DFT results

According to DFT-LDA, RuCo2Si3 (P4/mmm) has a formation energy per atom of -0.57 eV per atom.

At the DFT (PBEsol) level, La6LuScO2 (Fm-3m) (+0.5% biaxial strain in the (001) plane) shows a N(E) within ~0.2 eV of E_F of 0.855 states/eV per atom, a total energy per atom referenced to zero strain of 0.430 meV atom⁻¹ and an avg. in-plane stress (+ = tension) of 0.525 GPa.

According to r2SCAN+D3(BJ), 1T-hafnium disulphide has a largest normal-mode wavenumber at the simulation cell's Brillouin-zone center of 338.9 cm-1.

At the r2SCAN meta-GGA level, ScIn2GaN4 (C2/m) (+3% biaxial strain in the (010) plane) shows a minimum optical phonon frequency ω_min at the Γ point (imaginary modes negative) of -103.6 cm-1.

According to HSE06 hybrid DFT, Cd4SnTe5 (R3m) (on the lattice of Cd4ZnTe5) has a minimum optical phonon frequency ω_min at the Γ point (imaginary modes negative) of -25.75 cm-1.

According to PET-OMat-S (machine-learned potential), LaPtNiSn (R3m) has an atomic volume of 21.7 Å3/atom.

In the lab, Ag2CO3 (P21/m) shows a formation enthalpy of -505.8 kJ/mol (powder, 298 K, standard thermochemical value). According to r2SCAN+D4, silver(I) carbonate (P2_1/m) has a formation energy per atom of -0.89 eV per atom.

According to BLYP, cubic perovskite KTO (+3.6% shear strain between [001] and [110]) has a total energy per atom referenced to zero strain of 5.295 meV atom⁻¹ and a shear component of the stress tensor of 3.539 GPa.